When Hf3O3N2 (space group Cmcm) is calculated with r2SCANh, the average volume per atom is 14 Å^3/atom.

When Cs₂HfMo₃O₁₂ (space group R32) is calculated with r2SCAN+U, the average volume per atom is 16 Å^3/atom. In experiments on Cs2HfMo3O12 (Cc), the volume is 19.41 Å³/atom (diffraction).

We ran rev-vdW-DF2 on C₂F₄ (space group P2₁/c) and found that its average volume per atom is 13 Å^3/atom.

When BaPt₃Ge₂ (space group P6/mmm) is calculated with DFT (r2SCAN), the average volume per atom is 20 Å^3/atom.

We ran DFT (r2SCAN) on LaPt₃Se₄ (space group Pm3̄n) and found that its average volume per atom is 22 Å^3/atom.

We ran DFT (r2SCAN) on AgCuSb₂Se₄ (space group P1̄) and found that its average volume per atom is 26 Å^3/atom.

When CoIrSb₆ (space group Pn3̄) is calculated with DFT (r2SCAN), the average volume per atom is 24 Å^3/atom.

We ran rev-vdW-DF2 on Bi₂Sb₄Te₉ (space group P3̄m1) and found that its average volume per atom is 33 Å^3/atom.